First-principles data

With optB86b-vdW, we obtain for HgIn2Te4 (space group I-42m) a volume of 35 Å^3/atom. Experimentally, HgIn2Te4 (I-4) has a volume of 33.81 Å³/atom (diffraction).